First-principles data

| formula | space group | case | theory | result | lab value |
|---|---|---|---|---|---|
| In | I4₁/amd | - | DFT (r2SCAN) | density of states within about 0.2 eV of the Fermi energy 0.519 states/eV per atom; average Fermi velocity 13.46 10⁵ m/s | - |
| Sn₂CuPd | Pnnm | on the lattice of AuCuSn2 | DFT (PBEsol) | average nearest-neighbor distance 2.689 angstrom; average Pd-site bond length (8 nearest neighbors) 2.745 angstrom | - |
| zinc-blende SnS | - | - | DFT-LDA | E_f -0.22 eV per atom | SnS (Pnma): formation enthalpy -100 kJ/mol, or -0.5182 eV/atom (298 K) |
| NbW3S7Se | P3m1 | +0.8% uniaxial strain along [11-20] | GFN1-xTB (tight binding) | density of states within about 0.4 eV of the Fermi energy 0.251 states/eV per atom; strain energy per atom 0.606 meV/atom; uniaxial stress (+ tensile, − compressive) 1.320 GPa | - |
| Ta2O5 | Pmm2 | - | revPBE | theoretical direct band gap 2.804 eV | Ta2O5 (Amm2): band gap 4.0 eV (powder, diffuse reflectance) |
| FeB-type TiSi | Pnma | at 20 GPa | MS2 | density of states within about 0.2 eV of the Fermi energy 0.235 states/eV per atom | - |
| MnI2 | C2/m | - | r2SCAN+rVV10 | magnetic moment per atom 0.00 μB per atom | - |
| GeSi₅N₈ | Pm | - | hybrid DFT (HSE06) | theoretical direct band gap 5.925 eV | - |